Calculated properties

| crystal | symmetry | case | functional | remark | result | experiment |
|---|---|---|---|---|---|---|
| Cd2Hg2SeTe3 | R3m, no. 160 | (11-20) surface plane, thickness t = 11.6 Å | PBE | - | electron affinity χ 4.56 eV | - |
| ordered Sn0.125Si0.875C | P3m1, no. 156 | In on the Si site (site 5 of 7), 14.3% In substitution | rSCAN | - | computed E_gap (HOMO-LUMO) 0.000 eV | - |
| rock salt BaO | - | - | PBE | - | computed minimum direct energy gap 2.104 eV | smallest direct gap = 3.98 eV (NaCl type, single crystal, 2 K, direct gap at X point) |
| Co | Fd-3m | - | SevenNet-0 (machine-learned potential) | - | V/N 11.4 A^3/atom | Co (Fm-3m): volume = 11.13 Å³/atom (diffraction) |
| Ta3Nb2VN6 | P3, no. 143 | - | PBE | - | unit cell dimension a 5.193 Å; lattice parameter c 5.751 Å | - |
| zinc blende InSb | - | - | PET-OMat-S+D3(BJ) (machine-learned potential) | - | formation energy from the elements -0.03 eV/atom | formation enthalpy = -29.3 kJ/mol (zincblende, 298 K) |
| beta-Ag2Te | - | - | r2SCAN | doubtful | DOS near EF (about ±0.4 eV) 0.041 states/eV per atom | - |
| GaP | - | (10-10)-oriented film, around 10 Å in thickness | AM05 | - | electron affinity χ 3.72 eV | - |
| HfSnO4 | Pmn21 | Bi substituting for Sn, 1 in 4 | SevenNet-0 (machine-learned potential) | - | substitutional energy 2.28 eV | - |
| ordered Ge0.5Si0.5O2 | P2_1/c, no. 14 | (001) surface plane, thickness t = 9.4 Å | vdW-DF-cx | doubtful: it includes the strain energy of another functional's geometry | γ_surf 2.01 J/m^2 | - |
| NiAgAl2 | R3m, no. 160 | (11-20) surface plane, thickness t = 4.3 Å | PBE | doubtful | DOS near EF (about ±0.2 eV) 0.691 states/eV per atom | - |
| AlInGa4As6 | Cm | - | LDA | - | hole effective mass (harmonic mean over directions) 0.081 m_e; max. Γ phonon freq. (computed cell) 356.4 cm⁻¹ | - |
| CeAgZnAs2 | P3m1, no. 156 | - | r2SCAN | - | maximum spin magnetic moment on a single atom 0.955 μ_B | - |
| In4Ga2TeSe5 | Cm, no. 8 | two-dimensional crystal, layer count 2 | r²SCAN+rVV10 | - | computed bandgap 1.31 eV | - |
| AlN | F-43m, no. 216 | - | revPBE | doubtful: it includes the strain energy of another functional's geometry | formation energy from the elements -1.18 eV/atom | AlN (wurtzite, P63mc): formation enthalpy = -318.4 kJ/mol, or -1.65 eV/atom (300 K) |
| ordered In0.5Ga0.5Te | P-6m2, no. 187 | neutral In antisite on the Te site (next to 3 Ga), 32 atoms per supercell | LDA | doubtful: the moment doesn't fit the electron count, so bands are partly filled on this k-mesh | computed E_gap (HOMO-LUMO) 0.000 eV | - |
| In2GaSe3 | P1, no. 1 | Sn on the Ga site (site 2 of 2), 1-in-6 replacement | MACE-MPA-0+D3(BJ) (machine-learned potential) | - | substitutional energy 0.43 eV | - |
| ScVTe10 | Amm2, no. 38 | two-dimensional crystal, number of layers: 1 | PBE+D3(BJ) | doubtful | DOS near EF (about ±0.2 eV) 0.392 states/eV per atom | - |
| RbAsF6 | R-3, no. 148 | (11-20) surface plane, thickness t = 3.9 Å | HSE03 | - | VBM depth below vacuum 10.79 eV | - |
| hcp Ni | - | (0001) surface plane, thickness t = 8.2 Å | PBE | - | mean NN distance 2.472 Å; slab thickness between the outermost nuclei 6.073 Å; minimum distance between any two atoms 2.472 Å | - |
| MgZn2O3 | P-3m1, no. 164 | neutral Mg antisite on the Zn site, in-plane biaxial strain of +3%, (0001) orientation (pseudocubic {111}), 24-atom simulation cell | PBEsol | - | computed widest gap in the density of states around EF 1.873 eV; computed E_gap (HOMO-LUMO) 1.873 eV | MgZn2O3 (alloy, P63mc): band gap = 3.99 eV (film, optical transmission) |
| W2MoSi4Ge2 | C2, no. 5 | - | PBE | - | formation energy from the elements -0.17 eV/atom | - |
| CoCu | P-6m2 | (11-20) surface, 3.7 Å film | PBEsol | - | total magnetic moment per atom 0.89 μB/atom | - |
| B2 IrAl | - | Ge on the Al site, 12.5% Ge substitution | PW91 | doubtful | DOS near EF (about ±0.4 eV) 0.444 states/eV per atom | - |
| WMoC | P3m1, no. 156 | (11-20) surface plane, thickness t = 6.1 Å | PET-OMAD-S (machine-learned potential) | - | γ_surf 3.35 J/m^2 | - |
| ordered Hf0.5Zr0.5N | P-6m2, no. 187 | (11-20) surface plane, thickness t = 4.8 Å | PBEsol | - | computed bandgap 0.00 eV | - |
| V3NbO10 | Amm2, no. 38 | - | PBE | - | mass density 3.170 g/cm³; mean NN distance 1.722 Å; unit cell dimension a 6.887 Å; lattice parameter b 6.913 Å; lattice parameter c 8.928 Å; mean separation ⟨d⟩ between vanadium and its 5 closest neighbors 1.837 Å | - |
| HfZrSnSe2S4 | - | two-dimensional crystal | PBEsol | doubtful | VBM depth below vacuum 6.07 eV | - |
| SrBiS2F | P4/nmm, no. 129 | two-dimensional crystal, layer count 2 | HSE06@PBE | - | VBM depth below vacuum 5.42 eV | - |
| ordered Cd0.5Zn0.5S | P3m1, no. 156 | N on the S site (next to 3 Cd and 1 Zn), 5.56% N substitution | PBE | - | unit cell dimension a 3.972 Å; lattice parameter c 6.590 Å; doped-site bond distance d_avg, averaged over the 4 nearest neighbours 2.136 Å; relative variation of the volume per atom -2.570 % | - |
| SnSi4Ge5 | Imm2 | neutral Sn-on-Si antisite (site 1 of 4), 30-atom cell, from the pure elements | PET-OMAD-S (machine-learned potential) | - | formation energy E_f 0.19 eV | - |
| K2Se3 | Cmc2_1, no. 36 | - | PET-MAD-S 1.6 (machine-learned potential) | - | V/N 31.1 A^3/atom | volume = 30.89 Å³/atom (diffraction) |